Computed values

With PBEsol, we obtain for Mg3PbS4 [Pm-3m] a polycrystalline longitudinal sound velocity of 5.484 km s⁻¹, an isotropic aggregate V_S of 3.186 km s⁻¹ and an elastic-constant Debye temperature T_D of 387.7 K.
Measurements on NbO (ordered defect NaCl, Pm-3m) at ambient pressure find a Debye temperature of 657 K (calorimetric, extrapolated to 0 K). Calculations on NbO [Pm-3m] (at 3 GPa) with PBEsol yield a polycrystalline longitudinal sound velocity of 8.127 km s⁻¹, an isotropic aggregate V_S of 4.639 km s⁻¹ and an elastic-constant Debye temperature T_D of 668.3 K.
With PET-OMAD-S (machine-learned potential), we obtain for ScAs [Fm-3m] (on the lattice of ScS) a polycrystalline longitudinal sound velocity of 6.493 km s⁻¹, an isotropic aggregate V_S of 3.373 km s⁻¹ and an elastic-constant Debye temperature T_D of 436.9 K.
Calculations on AlB3N4 [P-4m2] (-1.5% biaxial strain in the (100) plane) with PBEsol yield a polycrystalline longitudinal sound velocity of 13.96 km s⁻¹, an isotropic aggregate V_S of 8.475 km s⁻¹ and an elastic-constant Debye temperature T_D of 1477 K.
In the lab, CoAl (Pm-3m) at ambient pressure shows a Debye temperature of 630 K (calorimetric, adiabatic low-temperature calorimetry). Calculations on B2 CoAl (at 12 GPa) with PET-OMAD-S (machine-learned potential) yield a polycrystalline longitudinal sound velocity of 7.888 km s⁻¹, an isotropic aggregate V_S of 4.537 km s⁻¹ and an elastic-constant Debye temperature T_D of 683.0 K.
Experiment gives ZrNi2Ga (Fm-3m) a Debye temperature of 300 K (Heusler, calorimetric, low-temperature specific heat). Calculations on Heusler ZrNi2Ga [Fm-3m] with PET-OMAD-S (machine-learned potential) yield a polycrystalline longitudinal sound velocity of 4.728 km s⁻¹, an isotropic aggregate V_S of 1.743 km s⁻¹ and an elastic-constant Debye temperature T_D of 246.0 K.
Calculations on LiZnP [F-43m] with PBEsol yield a polycrystalline longitudinal sound velocity of 6.191 km s⁻¹, an isotropic aggregate V_S of 3.830 km s⁻¹ and an elastic-constant Debye temperature T_D of 507.4 K.
As measured, SnTe (Fm-3m) has a longitudinal speed of sound of 3.23 km/s (298 K), a transverse speed of sound of 1750 m/s (ultrasonic pulse echo) and a Debye temperature of 175 K (cubic NaCl, calorimetric, three-dimensional Debye fit, 50 K to room temperature). Calculations on rocksalt SnTe [Fm-3m] with PBEsol yield a polycrystalline longitudinal sound velocity of 3.685 km s⁻¹, an isotropic aggregate V_S of 2.186 km s⁻¹ and an elastic-constant Debye temperature T_D of 229.6 K.